DFT results

Formula  Space group  Case  Functional  Result  measured
SnSi5C6  P3m1  -1.6% (0001) biaxial strain  PBE  cell parameter a 3.125 Å; cell length c 15.74 Å; volumetric mass density 4.131 g/cm³; avg. NN distance rNN 1.901 Å; minimum distance from Si to its nearest neighbors 1.850 Å; d_max from Si to its first coordination shell 1.913 Å  -
MgPbZnS3  Imm2  under 4 GPa pressure  PBE  cell parameter a 3.721 Å; lattice parameter b 5.568 Å; cell length c 11.38 Å; volumetric mass density 5.535 g/cm³; avg. NN distance rNN 2.551 Å; minimum distance from Mg to its nearest neighbors 2.518 Å  -
La3GaBr3  Pm-3m  -  PBE  cell parameter a 6.145 Å; volumetric mass density 5.197 g/cm³; avg. NN distance rNN 3.072 Å  a = 6.075 Å (diffraction)
MgSO4  Cmcm  -  PBEsol  cell parameter a 5.172 Å; lattice parameter b 7.910 Å; cell length c 6.480 Å; volumetric mass density 3.016 g/cm³; avg. NN distance rNN 1.567 Å  a = 5.175, b = 7.876, c = 6.495 Å (300 K, neutron powder diffraction, on the paper's own axes), density = 2.93 g/cm³